* Co2P (Fm-3m), lattice fixed to that of Ir2P: DFT-LDA net magnetic moment 0.00 μB/atom
* GeSi2N4 (Cc), -2.25% biaxial strain in the (001) plane, other dimensions held: DFT-LDA (remark: doubtful) hole mass (harmonic mean over directions) 1.282 m_e
* TaBiSr2O6 (P4/mmm): r²SCAN density of states within about 0.2 eV of the Fermi level 0.088 states/eV per atom
* HfSSe (P3m1), +1% uniaxial strain along [11-20]: PET-OMAD-S+D3(BJ) (machine-learned potential) energy relative to the unstrained cell 0.699 meV/atom, uniaxial stress, positive in tension 1.086 GPa
* Ge3Si3N8 (Pm), +1% biaxial strain in the (010) plane: PET-OMat-S (machine-learned potential) energy relative to the unstrained cell 3.182 meV/atom, mean in-plane stress, positive in tension 4.384 GPa
* Ga2InScO6 (R3): PBE0 calculated smallest direct gap 5.386 eV
* ZrMoN2 (P-6m2): GGA-PBE (remark: without LO-TO splitting) highest zone-center phonon frequency 528 cm-1
* RePb2LiO6 (Fm-3m): MACE-MPA-0 (machine-learned potential) bulk modulus 79 GPa
* K4PtNiH4 (P4/mmm), -2% uniaxial strain along [110]: MACE-MPA-0+D3(BJ) (machine-learned potential) volume 19.4 Å³/atom
* Pb2ZrTaO6 (P4/mmm), -2.25% biaxial strain in the (001) plane, other dimensions held: SevenNet-l3i5 (machine-learned potential) energy relative to the unstrained cell 17.98 meV/atom, mean in-plane stress, positive in tension -9.525 GPa
* MgTiO3 (P4mm), at 10 GPa: HSEsol calculated band gap 4.25 eV; vs lab value: MgTiO3 (geikielite, R-3) at ambient pressure: band gap 3.7 eV
* CoZnF4 (Cmmm): GGA-PBEsol volume 11.5 Å³/atom
* Pd4GeSi (P-6), (0001) plane strained biaxially by -1.5%, remaining dimensions unchanged: GGA-PBEsol calculated band gap 0.00 eV
* SnCu2Ag (F-43m): GGA-PBE formation energy 0.12 eV/atom
* cubic HfPbO3: r2SCAN+SOC shear modulus (Hill average) 95.76 GPa, Young's modulus (Hill average) 245.0 GPa, elastic constant C11 360.6 GPa, elastic constant C12 97.04 GPa, elastic constant C44 77.18 GPa
* SnSO4, sheet: GGA-PBE electron affinity 3.56 eV
* Sn2Ge2SSe3 (Pm), [001]–[100] shear strain: +2.25%: GGA-PBE mean electron effective mass 0.30 m_e
* MgCu2 (P6/mmm): PBE+D3(BJ) volume 13.8 Å³/atom; vs lab value: MgCu2 (Fd-3m): volume 14.42 Å³/atom (diffraction)
* SnSi5C6 (P3m1), +2.4% biaxial strain parallel to (0001): HSE06@PBE calculated smallest direct gap 3.590 eV
* MgO (F-43m): GGA-PBEsol (remark: without LO-TO splitting) highest zone-center phonon frequency 500 cm-1; vs lab value: MgO (rocksalt, Fm-3m): highest zone-centre phonon 401 cm⁻¹ (powder, IR absorption)
* TiWN2 (P-6m2): MS2 calculated band gap 0.00 eV
* SnGe2Si3N8 (Pm), +1.2% biaxial strain parallel to (010): optB88-vdW calculated smallest direct gap 2.119 eV
* Si2N2O (Cmc2_1), +2% biaxial strain parallel to (100): PBE+D3(BJ) calculated smallest direct gap 4.917 eV
* MoW2NbSi8 (Cmmm), -3% biaxial strain parallel to (100): r²SCAN volume 13.0 Å³/atom
* NbTaLi2O6 (C2/m): r²SCAN calculated band gap 4.07 eV
* In4PSb3 (P3m1), +0.8% biaxial strain parallel to (0001): vdW-DF2 volume 38.1 Å³/atom
* Sn8Ni3Au5 (P-3m1): GGA-PBE volume 21.4 Å³/atom
* Li2O (Fm-3m), at 4.5 GPa: SevenNet-0 (machine-learned potential) volume 8.0 Å³/atom; vs lab value: Li2O (Fm-3m) at ambient pressure: volume 8.19 Å³/atom (diffraction)
* RuPdSi (P-62m), -1% biaxial strain parallel to (0001): GGA-PBEsol volume 13.6 Å³/atom
* NiAs-type TiTe (P6_3/mmc): GGA-PBE (remark: doubtful: it includes the strain energy of another functional's geometry) formation energy -0.58 eV/atom
* Ir4SiGe3 (R3): vdW-DF-cx (remark: doubtful) density of states within about 0.2 eV of the Fermi level 0.125 states/eV per atom
* Hf2Zr4C3N3 (C2/m), +2.4% biaxial strain in the (100) plane, other dimensions held: GGA-PBE mean distance to the nearest neighbour 2.317 Å, shortest distance from Zr to its first shell of neighbours 2.323 Å, longest distance from Zr to its first shell of neighbours 2.394 Å